Calculated properties

Bi2Te3, sheet, biaxial strain ε∥ = -1% | SevenNet-l3i5 (machine-learned potential) | minimum optical phonon frequency ω_min at the Γ point (imaginary modes negative) 29.50 cm⁻¹
Mn3Pt (P-4m2), -2.25% (001) biaxial strain, out-of-plane dimension fixed | r2SCAN | computed energy band gap 0.00 eV [measured: unstrained Mn3Pt (cubic L1_2, Pm-3m): band gap = 0 eV (metallic, no gap)]
ScTaSe2Te2, sheet | PBE | formation energy per atom -0.86 eV/atom
PbNb2O6 (R3), -1% biaxial strain parallel to (0001) | PBE | elastic strain energy 1.835 meV per atom | average in-plane stress (σxx + σyy)/2 (tensile > 0) -1.897 GPa
SrTiO3 (Pm-3m), fixed SrZrO3 cell | PET-MAD-S 1.6 (machine-learned potential) | minimum optical phonon frequency ω_min at the Γ point (imaginary modes negative) -364.6 cm⁻¹
GaBP2 (R3m), under uniaxial strain of -0.5% in the [0001] direction | HSE06@PBE | computed energy band gap 1.13 eV
D019 Fe3Sn (P63/mmc), no spin | PBE | lattice parameter a 5.333 Å | lattice parameter c 4.169 Å | crystallographic density Dx 9.258 g/cm^3 | avg. NN distance rNN 2.515 Å [measured: Fe3Sn (P63/mmc): a = 5.462, c = 4.349 Å (powder XRD)]
In5AlN3Sb3 (Pm) | PET-OMAD-S (machine-learned potential) | V/N 23.1 A^3/atom
MgCdCu2O4 (Pm), Pm-ordered, unlike-pair fraction 62% | r2SCAN | max. atomic spin moment ms 0.676 Bohr magnetons
stannite Cu2HgSnS4 | PBEsol | V/N 20.9 A^3/atom
Ni3B (Pnma), under uniaxial strain of -2.4% in the [010] direction | PBEsol | V/N 9.0 A^3/atom [measured: unstrained Ni3B (Pnma): volume = 9.48 Å³/atom (293 K, diffraction)]
In2AlGaSb3As (Cm) | PBEsol+D3(BJ) (remark: doubtful: it includes the strain energy of another functional's geometry) | formation energy per atom -0.04 eV/atom
B2 MgSc, under uniaxial strain of -2% in the [110] direction | PET-MAD-S 1.6 (machine-learned potential) | elastic strain energy 2.243 meV per atom | uniaxial normal stress (compression negative) -1.504 GPa
Sc2GaN3 (Immm) | GW (G0W0 from PBE) | computed minimum direct band gap 2.763 eV
RbAuSe (Cmcm) | PBE (remark: without LO-TO splitting) | maximum zone-center phonon frequency (no LO-TO splitting) 222 cm⁻¹
cassiterite (SnO2), at a pressure of 4.5 GPa | RPBE+U | harmonic mean of the directional hole effective masses 1.485 m0
Hf2S2SeTe, sheet, biaxial strain ε∥ = -2.4% | PBE (remark: doubtful) | vacuum work function 4.96 eV
ordered Cd0.25Zn0.75Te (P3m1) | HSE06@PBE | computed minimum direct band gap 1.534 eV
Hf2ZrSnO8 (Pmm2) | r2SCAN (remark: doubtful) | harmonic mean of the directional hole effective masses 1.553 m0
Hf2ZrRuN4 (Pmmm), +1.6% (001) biaxial strain, out-of-plane dimension fixed | PBE | density of states within about 0.2 eV of the Fermi energy 0.355 states/eV per atom | elastic strain energy 10.56 meV per atom | average in-plane stress (σxx + σyy)/2 (tensile > 0) 9.148 GPa
Co3Al (Pmmn) | PBEsol | density of states within about 0.2 eV of the Fermi energy 1.235 states/eV per atom | spin polarization near the Fermi level -64.98 % | max. atomic spin moment ms 1.251 Bohr magnetons
perovskite SrTaNO2, +3% biaxial strain parallel to (100) | r2SCAN | harmonic mean of the directional hole effective masses 0.381 m0 | elastic strain energy 30.00 meV per atom | average in-plane stress (σxx + σyy)/2 (tensile > 0) 11.75 GPa
Ruddlesden-Popper Ba3Zr2S7 (I4/mmm), -0.8% biaxial strain parallel to (001) | PBE | out-of-plane strain ε⊥ for the (001) orientation 0.478 %
CoCr2VO6 (C2) | PBE+U | formation energy per atom -2.16 eV/atom